DFT results

In the lab, unstrained MgTe (F-43m) shows a band gap of 3.67 eV (2 K). MgTe in R3m (biaxial ε_∥ = +0.5%, (0001) plane) was studied in r²SCAN, where its calculated smallest direct gap equals 3.077 eV.
Experiment gives CdGa2O4 (Fd-3m) a band gap of 3.5 eV (powder, diffuse reflectance). Within HSE, CdGa₂O₄ in P4̄2m is found to have a calculated smallest direct gap of 3.141 eV.
Y₂ScInN₄ in Pmmm was studied in GGA-PBEsol, where its calculated smallest direct gap equals 0.608 eV.
Experimentally, unstrained CuSbS2 (Pnma) has a smallest direct gap of 1.6 eV (300 K, optical absorption). Within N12-SX, chalcostibite CuSbS₂ (biaxial ε_∥ = -2.4%, (100) plane) is found to have a calculated smallest direct gap of 1.859 eV.
Mg₃Zn₃Te₅Se in Cm was studied in SCAN0, where its calculated smallest direct gap equals 2.872 eV.
cubic GeTe in Fm3̄m was studied in LDA+SOC, where its calculated smallest direct gap equals 0.211 eV.
Within GGA-PBEsol, full-Heusler TaFe₂Al (biaxial ε_∥ = +2.4%, (110) plane) (remark: doubtful: the gap is so narrow that the bands may be crossed or inverted) is found to have a calculated smallest direct gap of 0.093 eV.
Mg₃CdO₄ in Cmmm was studied in BEEF-vdW, where its calculated smallest direct gap equals 2.556 eV.
When Cd0.25Zn0.75S (alloy, P63mc) is measured, the band gap is 3.2 eV (film, optical absorption). Within B3LYP, CdZn₃S₄ in Amm2 (+1.6% biaxial strain parallel to (001), zero out-of-plane strain) is found to have a calculated smallest direct gap of 3.002 eV.
Within GGA-PBEsol, ZnPtH6 in R-3 is found to have a calculated smallest direct gap of 2.083 eV.
Within GGA-PBEsol, full-Heusler TiFe₂Ge in Fm3̄m (in the TiFe₂Si lattice) (remark: doubtful: the gap is so narrow that the bands may be crossed or inverted) is found to have a calculated smallest direct gap of 0.177 eV.
Al₅P₃Sb₂ in R3m was studied in r²SCAN, where its calculated smallest direct gap equals 0.894 eV.
SiGe in P6̄m2 was studied in WC, where its calculated smallest direct gap equals 0.456 eV.
Experimentally, CdI2 (P63mc) has a smallest direct gap of 3.8 eV (at an unstated temperature, by optical reflectivity, on a single crystal). 2H-CdI₂ was studied in DFT-LDA, where its calculated smallest direct gap equals 2.296 eV.
CaHOF in R3m (biaxial ε_∥ = -0.8%, (0001) plane) was studied in HSE, where its calculated smallest direct gap equals 6.822 eV, its energy relative to the unstrained cell equals 0.703 meV/atom and its mean in-plane stress, positive in tension equals -1.039 GPa.
ZrFeRhGa in F4̄3m (biaxial ε_∥ = +1.5%, (001) plane) was studied in HSE (remark: doubtful), where its calculated smallest direct gap equals 0.716 eV.